CaCO<sub>3</sub> [Pnma, orthorhombic], ε_[001] = +1%, uniaxial | PBE | longest Ca bond length in the first coordination shell: 2.396 angstrom | average transverse strain: -0.366 %
Au2CuSn3 [C2/m], +1.5% biaxial strain in the (001) plane, other dimensions held | LDA | average DOS within approximately ±0.4 eV of the Fermi level: 0.396 states/eV per atom
Li<sub>4</sub>ZnGeO<sub>4</sub> [C2/m, monoclinic] | MACE-MPA-0 (machine-learned potential) | modulus of rigidity (Hill average): 37.72 GPa | isotropic Young's modulus in the Voigt–Reuss–Hill (VRH) scheme: 95.70 GPa | VRH Poisson's ratio: 0.269 | v<sub>L</sub> (polycrystal): 5.808 km/s | aggregate shear-wave velocity V<sub>S</sub>: 3.266 km/s | θ<sub>D</sub> from the mean sound velocity: 489.6 K
21R-SiC, +0.8% equibiaxial strain in (10-10) | MEAM (force field) | atomic volume: 10.5 A^3/atom [measured: unstrained SiC (P3m1): volume 10.35 Å³/atom (diffraction)]
CaZn<sub>3</sub>O<sub>4</sub> [Amm2, orthorhombic], -2% equibiaxial strain in (010) | MACE-MPA-0+D3(BJ) (machine-learned potential) | atomic volume: 13.7 A^3/atom
3C-GaP, +2.4% (001) biaxial strain, out-of-plane dimension fixed | PBE | elastic strain energy: 11.93 meV per atom | avg. in-plane stress (+ = tension): 3.809 GPa
TaMo<sub>3</sub>S<sub>8</sub> [P-6m2, hexagonal], ε_[0001] = +3%, uniaxial | PBE+D3(BJ) | atomic volume: 18.2 A^3/atom
In<sub>2</sub>Ga<sub>5</sub>As<sub>7</sub> [P1, triclinic] | PBE (remark: doubtful: it relaxed to a cell whose proportions differ from the given one's by over 8%) | E<sub>f</sub>: -0.30 eV/atom